r2SCAN meta-GGA gives B20 RuGe (space group P2_13) a volume of 14 Å³/atom.
HSE06+D3 predicts that tetragonal KCuF3 (space group I4/mcm) (remark: the highest of several in any direction) has a LO phonon at Γ of 565 cm⁻¹.
HSE06 with spin-orbit coupling predicts that SrBi2O6 (space group P-31m) (on the r2SCAN structure) has a computed band gap of 2.8 eV. Measurements on it find an optical gap of 2.0 eV (diffuse reflectance).
HSEsol gives bismuthinite (Bi2S3) (space group Pnma) a lattice constant a of 11.320 Å, a lattice constant b of 3.948 Å and a lattice constant c of 11.012 Å. Measurements on it find a = 11.322 Å (powder X-ray diffraction, on the paper's own axes).
r2SCAN+D4 gives Nd2Ti2O7 (space group P2_1) a volume of 12 Å³/atom. When it is measured, the volume is 12.26 Å³/atom (293 K, diffraction).
optB86b-vdW gives CsTbCdSe3 (space group Cmcm) a lattice constant a of 4.254 Å, a lattice constant b of 15.815 Å and a lattice constant c of 11.072 Å. Experimentally, it has a = 4.261, b = 15.832, c = 11.11 Å (153 K, diffraction, on the paper's own axes).
PBE+U gives MnP-type CrAs an elastic constant C33 of 140 GPa, an elastic constant C44 of 62.2 GPa and an elastic constant C66 of 30.7 GPa.
HSE06+D3 gives chalcopyrite ZnSnAs2 an electronic permittivity of 11.6. When it is measured, the electronic permittivity is 13 (in the basal plane).